* Pd5Co3Ni2 (space group Cmmm, #65): MACE-MPA-0 (machine-learned potential) atomic volume 13.4 A^3/atom
* LiMgPdAu (space group F-43m, #216): PET-OMat-S (machine-learned potential) atomic volume 16.3 A^3/atom
* spinel ZnCr2S4 (space group Fd-3m, #227), -1.5% [001] uniaxial strain: GGA-PBE atomic volume 18.0 A^3/atom; vs experiment: unstrained ZnCr2S4 (Fd-3m): volume = 17.72 Å³/atom (diffraction)
* In3P2As (space group Cm, #8): PET-OMat-S+D3(BJ) (machine-learned potential) atomic volume 26.5 A^3/atom
* ZrNbNO3 (space group P21): MACE-MPA-0 (machine-learned potential) atomic volume 11.8 A^3/atom
* cubic Na2S, ε_biax = -0.5% in the (001) plane: PET-OMat-S+D3(BJ) (machine-learned potential) atomic volume 22.1 A^3/atom; vs experiment: unstrained Na2S (Fm-3m): volume = 23.39 Å³/atom (diffraction)
* TaSnSi (space group P3212): PET-OMat-S (machine-learned potential) atomic volume 17.9 A^3/atom
* Sb7As (space group R3m, #160): GGA-PBE atomic volume 31.0 A^3/atom
* delafossite AgTaN2, ε_biax = +1% in the (0001) plane: r²SCAN atomic volume 13.7 A^3/atom
* hexagonal LiO, +1% [11-20] uniaxial strain: PET-MAD-S 1.6 (machine-learned potential) atomic volume 7.9 A^3/atom; vs experiment: unstrained LiO (P63/mmc): volume = 8.47 Å³/atom (diffraction)
* TaWC2 (space group C2/m, #12), ε_biax = -0.75% in the (001) plane: DFT-LDA atomic volume 10.4 A^3/atom
* SrBaZr2O6 (space group P4/mmm, #123): DFT-LDA atomic volume 14.1 A^3/atom
* ZrMo3Te8 (space group Pm): rVV10 atomic volume 27.2 A^3/atom
* ZrAg5Sn2 (space group Pmm2, #25): DFT-LDA atomic volume 18.4 A^3/atom
* Nb2Mo2GeSi7 (space group P4mm, #99): GGA-PBE atomic volume 14.4 A^3/atom
* InGaSe2 (space group I4/mcm, #140), +0.8% [100] uniaxial strain: DFT-LDA atomic volume 23.6 A^3/atom